With r2SCAN+rVV10, we obtain for Cs2Sc4O7 in P-31m a net spin moment of 0.00 μB per atom.

Calculations on ScSb₃O₆(PO₄)₂ in R-3m with DD-RSH-CAM with spin-orbit coupling yield an offset of the lowest direct gap above the band gap calculated with DD-RSH-CAM of 0.08 eV.

Calculations on Al₄Si₁₃C₁₅PN₃ in P3 with derived from HSE06, and from the study of doping limits (r2SCAN, against HSE06's band edges) yield a separation of the n-type and p-type Fermi-level pinning energies of 1.03 eV.

Calculations on ErAuSn in P63mc with r2SCAN yield a formation energy of -0.89 eV atom⁻¹.

With HSE06, we obtain for Al₂GeSiTe₂ in P-3m1 a calculated minimum direct band gap of 1.65 eV and a calculated band gap with SOC of 1.42 eV.

With r2SCAN, we obtain for PbV₂O₆ in Pbcn a formation energy of -2.28 eV atom⁻¹. In the lab, PbV2O6 (Pnma) shows a formation enthalpy of -1842 kJ/mol (room-temperature solution calorimetry).

With r2SCAN, we obtain for the (100) Sr₄Ti₃GeO₁₂ surface in P4/m a surface energy per unit area of 1.31 J/m2.

Calculations on Sc3Os2Si3 in Cmcm with r2SCAN yield a mean formation energy of a set of vacancies of 2.75 eV.

Calculations on Ta₄Ag₃Al₄C₂ in Pm with r2SCAN yield a shear modulus of 76 GPa and an elastic modulus of 196 GPa.

Calculations on Cu₁₆Al₁₆Si₄O₄₁ in Cm with r2SCAN+U+rVV10 yield a mass density of 4.55 g cm⁻³, a decomposition energy ΔEd (compound minus competing phases) of 51 meV atom⁻¹ and a DOS at EF of 0.10 per eV per atom.

Calculations on Zr2MoBN2 in Cmcm with r2SCAN yield a volume per atom of 11.5 Å^3/atom.

With r2SCAN+rVV10, we obtain for Bi₂₃MoAs₈Se₂₄ in Cm a mass density of 7.52 g cm⁻³, a decomposition energy ΔEd (compound minus competing phases) of 88 meV atom⁻¹ and a cohesive energy Ec of 3.00 eV atom⁻¹.

With r2SCAN, we obtain for TlO₂ in I4/mmm a mass density of 9.95 g cm⁻³, a decomposition energy ΔEd (compound minus competing phases) of 440 meV atom⁻¹, a cohesive energy Ec of 2.81 eV atom⁻¹ and a DOS at EF of 0.33 per eV per atom.

With r2SCAN, we obtain for Sc₃Ta₂Pb₂B₈ in Pmmm a volume per atom of 13.0 Å^3/atom.

Calculations on NpNi₄As₂ in P4₂/mnm with r2SCAN yield a max. atomic moment of 3.49 μB, a magnetisation μ0M of 0.00 T, a spin polarization ratio at the Fermi energy (absolute value) of 0.00 % and an energy advantage of parallel spin alignment over the best alternative arrangement of -30 meV per magnetic atom.

Calculations on Ca9Re10O40 in I-4 with r2SCAN (remark: the magnetic order is undecided) yield a net spin moment of 0.10 μB per atom.